Calculated properties

Compound & Space group & System & Method & Remark & Result & observed \\
\hline
Sn$_2$NiPdAg$_4$ & Pm & under biaxial strain of +3% in the (001) plane & PBEsol & - & longest Sn bond length in the first coordination shell 3.019 Å; ε$_⊥$ (normal to the (001) plane) -3.607 % & - \\
ordered W$_{0.5}$Mo$_{0.5}$Si$_2$ & P2 & +2% biaxial (001) strain at constant perpendicular cell length & PET-OMat-S (machine-learned potential) & - & elastic strain energy 16.25 meV per atom; mean biaxial stress (tension positive) 9.204 GPa & - \\
AgAlPt3O8 & R3m & +2% biaxial strain in the (0001) plane, other dimensions held & MACE-MPA-0+D3(BJ) (machine-learned potential) & - & elastic strain energy 10.32 meV per atom; mean biaxial stress (tension positive) 6.684 GPa & - \\
SnGe$_2$Te$_3$ & P-3m1 & - & LDA & doubtful: the gap is so narrow that the bands may be crossed or inverted & computed bandgap 0.13 eV & - \\
In3GaP4 & Cmmm & - & WC & doubtful: it includes the strain energy of another functional's geometry & formation enthalpy -0.03 eV atom⁻¹ & - \\
MnO$_2$ & P4$_2$nm & under biaxial strain of -1.5% in the (001) plane & PET-OMat-S (machine-learned potential) & - & volume 9.6 Å3/atom & unstrained MnO2 (P42/mnm): volume = 9.30 Å³/atom (diffraction) \\
Mg$_3$P$_2$ & P-3m1 & under biaxial strain of +1% in the (0001) plane & PBEsol & - & low-frequency dielectric constant 22.0 & - \\
ScLaBiFeO6 & R3 & - & PBEsol & not the ground state & volume 12.8 Å3/atom & - \\